HSE06 gives a sheet of MoSSe (two layers, turned 180°, Se over S) (remark: doubtful) an EA of 4.90 eV.

WC predicts that MoWB4 (space group P-6m2) (2 + 2 superlattice) has an electronic density of states near the Fermi level (within about 0.4 eV) of 0.265 states/eV per atom.

MACE-MPA-0 (machine-learned potential) gives Li$_3$OBr antiperovskite a V/N of 12.8 Å^3/atom. When it is measured, the volume is 13.35 Å³/atom (diffraction).

PBEsol gives ordered Hf$_{0.5}$Zr$_{0.5}$O$_2$ (space group Pc, monoclinic) (1 + 1 superlattice) a V/N of 11.1 Å^3/atom.

PBEsol gives CuAu-ordered Al$_{0.5}$Ga$_{0.5}$N (1 + 1 superlattice) an effective mass of electrons of 0.25 m_e.

PBEsol predicts that Al₂GaInN₄ (space group I-4, tetragonal) (superlattice, 1/1 stacking) has a theoretical band gap of 1.90 eV.

PBEsol gives Al$_2$LaYO$_6$ (space group R$\bar{3}$, rhombohedral) (2 + 2 superlattice) an effective mass of electrons of 1.66 m_e.

rev-vdW-DF2 predicts that MoVS$_4$ (space group P$\bar{6}$m2, hexagonal) has an electronic density of states near the Fermi level (within about 0.4 eV) of 0.319 states/eV per atom, a spin polarisation of the electronic states near the Fermi level of -15.54 % and a maximum site-projected spin moment of 0.648 Bohr magnetons.

LDA gives a sheet of InTe a theoretical direct band gap of 1.556 eV.

PET-OMat-S (machine-learned potential) predicts that Co$_3$SiGe (space group P$\bar{6}$m2, hexagonal) (3 + 3 superlattice) has a heat of formation of -0.19 eV per atom.

PBEsol predicts that TaNbO$_4$F$_2$ (space group Pmma, orthorhombic) (2 + 2 superlattice) has a heat of formation of -2.86 eV per atom.

PBEsol gives LaAg$_2$ (space group P6/mmm, hexagonal) an elastic stiffness constant C$_{33}$ of 48.04 GPa, an elastic stiffness constant C$_{44}$ of 24.73 GPa, a Poisson's ratio (Voigt–Reuss–Hill average) of 0.352, a longitudinal wave speed c$_L$ in a polycrystal of 3.207 km s⁻¹, a polycrystalline shear wave velocity of 1.533 km s⁻¹ and a Θ$_D$ (elastic) of 179.6 K.